Calculated properties

* Br4 Cl2 Cs1 Sb1 Zn1 (#5): DFT (r2SCAN) harmonic average of the effective mass of holes over crystal directions 6.089 m₀, highest zone-center phonon frequency of the computed cell 228.5 cm⁻¹, excess enthalpy over a mechanical mixture of P312 CsZnSbCl6 and P312 CsZnSbBr6 -1.325 meV per atom
* Cl2 I4 Rb2 Sn1 (#12): DFT-PBEsol ΔH_f -1.23 eV atom⁻¹
* smithsonite (zinc carbonate), -3% biaxial strain in the (11-20) plane: DFT-PBEsol lowest ω_opt(Γ) (< 0 if imaginary) 134.3 cm⁻¹, average lattice thermal conductivity at 300 K 6.069 W/(m·K), phonon thermal conductivity perpendicular to the c-axis at 300 K 6.087 W/(m·K), c-axis phonon thermal conductivity κ_ph at T = 300 K 6.034 W/(m·K), average lattice thermal conductivity of the isotopically pure crystal at 300 K 6.171 W/(m·K) [observed: ZnCO3 (R-3c): thermal conductivity 3.47 W/(m K) (polycrystal, 308 K, Birch-type apparatus on machined disks)]
* Ag1 Br1 F3 Na3 (#221): r2SCAN0 V/N 16.9 Å³/atom
* Au1 Cu2 Zn1 (#119): WC electronic density of states near the Fermi level (within about 0.2 eV) 0.283 states/eV per atom, mean magnitude of the group velocity on the Fermi surface 11.48 10⁵ m/s
* Pb5 Sr1 Te6 (#12), at 3 GPa: DFT-PBEsol (remark: doubtful) one-third of the trace of the high-frequency dielectric tensor 22.69, n_avg (long-wavelength limit, mean over directions) 4.763
* Ag1 As1 Mg1 O4 (#63): MS-B86bl calculated band gap 1.39 eV
* Rh1 Ru1 (#221), on the lattice of RhAl: HSE12 calculated band gap 0.00 eV
* Cd3 Mg1 S2 Se2 (#160): DFT-PBEsol (remark: doubtful) ε_s 9.5
* Ti4SiGe3Te4 (I-42m): hybrid DFT (HSE06) (remark: doubtful: it includes the strain energy of another functional's geometry) ΔH_f -0.63 eV atom⁻¹
* Cd1 Mg1 Pd3 Si1 (#160), -0.8% uniaxial strain along [1-100]: MACE-MPA-0 (machine-learned potential) elastic strain energy 0.442 meV per atom, uniaxial stress σ (positive in tension) -1.074 GPa
* Hf2 Pt1 S6 (#164), +2% uniaxial strain along [11-20]: HSE06+D3 calculated band gap 1.50 eV